Computed values

FeLiBr4 (I-4), in the unit cell of LiFeCl4 | LAK | highest spin moment of any atom: 3.868 μ_B
HfSe2 (R-3m), -3% (0001) biaxial strain | HSE06+D3 | calculated Eg (direct): 2.081 eV | strain energy per atom: 22.02 meV/atom | average in-plane stress (tensile positive): -4.693 GPa; vs experiment: unstrained HfSe2 (1T, P-3m1): smallest direct gap = 2.02 eV (reflectivity)
ordered In0.5Al0.5Pb (P4/mmm) | HSE06 (remark: doubtful: it relaxed to a cell whose proportions differ from the given one's by over 8%) | calculated VBM–CBM gap: 0.00 eV
HfLi2K2Te4 (C222) | r²SCAN (remark: without LO-TO splitting) | highest Γ-point phonon frequency: 370 1/cm
MoZrSe2Te2 (P3m1) | r2SCAN+rVV10 (remark: without LO-TO splitting) | highest Γ-point phonon frequency: 270 1/cm
GaIn5P4As2 (P1) | HSE06 | atomic volume: 25.6 Å³ per atom
Hf4RuAlC2 (P-6m2) | HSE12s | atomic volume: 15.9 Å³ per atom
ordered Sn0.25Ge0.125Si0.625 (P3m1), +0.8% (0001) biaxial strain | GFN1-xTB (tight binding) | atomic volume: 25.0 Å³ per atom
ordered In0.25Al0.75N (Amm2) | GGA-PBEsol | atomic volume: 11.6 Å³ per atom
Ni2PtY3 (P4/mmm) | GGA-PBEsol | ΔEf: -0.62 eV per atom
Cu4KP3 (R-3m) | r²SCAN | atomic volume: 17.3 Å³ per atom
RbK2LaI6 (R3) | WC (remark: doubtful: it includes the strain energy of another functional's geometry) | ΔEf: -1.65 eV per atom